{"formula": "CdZn₄Se₃Te₂", "sg": "Cm, #8", "case": "(001) plane strained biaxially by +0.8%", "xc": "SevenNet-0 (machine-learned potential)", "energy relative to the unstrained cell [meV/atom]": 0.619, "mean in-plane stress, positive in tension [GPa]": 0.456}
{"formula": "InAl₃B₂N₆", "sg": "P3m1, #156", "case": "under 10 GPa", "xc": "PBEsol", "volume [Å³/atom]": 9.3}
{"formula": "Au₂C₂N₂SeS", "sg": "Pm, #6", "xc": "RPA@r²SCAN", "remark": "doubtful: it includes the strain energy of another functional's geometry", "formation energy [eV/atom]": 0.52}
{"formula": "CrAlF6", "sg": "Fm-3m", "xc": "SevenNet-0 (machine-learned potential)", "volume [Å³/atom]": 13.4}
{"formula": "ordered Sn₁.₅Si₀.₅C", "sg": "P1, #1", "case": "under 5 GPa", "xc": "r2SCAN", "volume [Å³/atom]": 18.4}
{"formula": "Co₂Pt", "sg": "P3̄m1, #164", "case": "(0001) plane strained biaxially by -1%", "xc": "PBEsol", "lattice constant a [Å]": 2.588, "lattice constant c [Å]": 6.266, "density [g/cm³]": 14.29, "mean distance to the nearest neighbour [Å]": 2.460, "shortest distance from Co to its first shell of neighbours [Å]": 2.395, "longest distance from Co to its first shell of neighbours [Å]": 2.657}
{"formula": "C₇H₄Cl₂Se", "sg": "P2₁/m, #11", "xc": "DD-RSH-CAM", "computed smallest direct gap [eV]": 2.718}
{"formula": "Rh₈Au", "sg": "I4/mmm, #139", "case": "(001) plane strained biaxially by -1%", "xc": "r2SCAN", "remark": "doubtful", "energy relative to the unstrained cell [meV/atom]": 3.665}
{"formula": "Mg₂Cu₂PAs", "sg": "P6̄m2, #187", "xc": "PBEsol", "formation energy [eV/atom]": -0.35}
{"formula": "Y₂ScGaN₄", "sg": "Fmmm, #69", "xc": "RPA@r²SCAN", "energy relative to the Pmm2 order [meV/atom]": 14.06}
{"formula": "Ge₅SSe₂Te₂", "sg": "R3̄m, #166", "case": "under 1 GPa", "xc": "r2SCAN", "volume [Å³/atom]": 23.0}
{"formula": "CrPt", "sg": "Pmma, #51", "xc": "PET-OMat-S (machine-learned potential)", "remark": "not the ground state; without LO-TO splitting", "highest zone-center phonon [cm-1]": 254}
{"formula": "CBr4", "sg": "C2/c", "case": "at 8 GPa", "xc": "r²SCAN+D3(BJ)", "electron effective mass [m_e]": 1.28}
{"formula": "arsenic(II) sulfide (AsS)", "sg": "Fm3̄m, #225", "case": "under 4.5 GPa", "xc": "r²SCAN+D3(BJ)", "density of states within about 0.2 eV of the Fermi level [states/eV per atom]": 0.530, "mean Fermi velocity [10⁵ m/s]": 12.90, "enthalpy relative to the C2/c structure [meV/atom]": 284.1}
{"formula": "1T-tantalum disulphide", "xc": "LDA", "remark": "doubtful: it includes the strain energy of another functional's geometry", "formation energy [eV/atom]": -1.21, "expt.": "TaS2 (P63/mmc): formation enthalpy = -354 kJ/mol (powder, Kubaschewski's thermochemical tables)"}
{"formula": "Cu₂Ga₄S₆IBr", "sg": "P1, #1", "xc": "r2SCAN", "remark": "doubtful", "hole mass (harmonic mean over directions) [m_e]": 1.182}
{"formula": "cubic CaTiO3", "sg": "Pm-3m", "xc": "SevenNet-l3i5 (machine-learned potential)", "volume [Å³/atom]": 11.8, "expt.": "CaTiO3 (Pnma): volume = 11.17 Å³/atom (diffraction)"}
{"formula": "ordered Si₀.₅Ge₀.₂₅Sn₀.₂₅", "sg": "Pmm2, #25", "case": "+4.5% biaxial strain in (001), no Poisson relaxation", "xc": "GFN1-xTB (tight binding)", "remark": "without LO-TO splitting", "highest zone-center phonon [cm-1]": 363}
{"formula": "Al₂TeO₆", "sg": "P3̄1m, #162", "xc": "LDA", "hole mass (harmonic mean over directions) [m_e]": 0.920}
{"formula": "C18H16S2", "sg": "P21/c", "xc": "rVV10", "formation energy [eV/atom]": -0.11}
{"formula": "GaB₄AsSb₄", "sg": "Cm, #8", "xc": "MACE-MPA-0 (machine-learned potential)", "volume [Å³/atom]": 19.3}
{"formula": "BaRhIrSi₂", "sg": "I4̄m2, #119", "xc": "r2SCAN", "density [g/cm³]": 7.885, "mean distance to the nearest neighbour [Å]": 2.585, "lattice constant a [Å]": 4.117, "mean distance from the Rh site to its 4 nearest neighbours [Å]": 2.367}
{"formula": "Rh₃Pt₄", "sg": "Immm, #71", "case": "-2.4% [001] uniaxial strain", "xc": "PBEsol", "volume [Å³/atom]": 14.2}
{"formula": "Ni₃Au₃Sn₂", "sg": "Pm, #6", "xc": "r2SCAN", "formation energy [eV/atom]": 0.01}